First-principles data

| formula | space group | system | method | V/N [Å³/atom] | measured |
|---|---|---|---|---|---|
| TiAlC2 | P4/mmm | - | PET-OMAD-S (machine-learned potential) | 10 | - |
| SnAlGe2 | Pmm2 | - | DFT-PBEsol | 20 | - |
| Bi1 Tl1 | #123 | - | PBE+D3(BJ) | 31 | - |
| Ba2 Nb1 O6 Ti1 | #123 | - | DFT-PBEsol | 13 | - |
| ordered Ba0.5Sr0.5TiO3 | #123 | (100) plane strained biaxially by -1.2% | rigid-ion Morse (force field) | 12 | - |
| Ge1 Nb1 Si2 Ti2 | #10 | - | DFT-PBEsol | 15 | - |
| C2 V1 Zr1 | #166 | - | PET-OMat-S (machine-learned potential) | 11 | - |
| Ge1 N4 Si2 | #160 | (11-20) plane strained biaxially by +3.6% | SevenNet-0 (machine-learned potential) | 10 | - |
| BaCoF4 | Cmc21 | +1% biaxial strain in the (001) plane | DFT-PBEsol | 15 | unstrained BaCoF4 (Cmc21): volume = 15.02 Å³/atom (diffraction) |
| SrCaCo2O4 | I4/mmm | -0.75% biaxial strain in the (110) plane | MACE-MPA-0 (machine-learned potential) | 13 | - |
| Cr2 Ge2 Hf1 | #13 | - | DFT-PBE | 15 | - |
| Ge3 Pb1 | #156 | - | DFT (LDA) | 26 | - |